Simulation summary

compound & space group & system & functional & remark & highest phonon wavenumber at q = 0 (without LO–TO splitting) [cm^-1] & measured \\
\hline
BN & Fmm2, #42 & -0.75% equibiaxial strain in (010) & rev-vdW-DF2 & without LO-TO splitting & 1384 & unstrained BN (hexagonal, P63/mmc): highest zone-centre phonon = 1370 cm⁻¹ (Lorentz oscillator parameters from literature infrared data) \\
CuSe & P4$_2$/mmc, #131 & - & GGA-PBEsol & without LO-TO splitting & 254 & CuSe (hexagonal CuSe, P63/mmc): highest zone-centre phonon = 262 cm⁻¹ (powder, micro-Raman spectroscopy) \\
trigonal BaSi2 & P-3m1 & +4.5% shear strain between [11-20] and [0001] & PBE+D3 & without LO-TO splitting & 411 & BaSi2 (orthorhombic, Pnma): highest zone-centre phonon = 486 cm⁻¹ (film, Raman microscopy) \\
Al$_2$GaAs$_3$ & I$\bar{4}$m2, #119 & -1% strain applied along the [001] axis & GFN1-xTB (tight binding) & without LO-TO splitting & 351 & - \\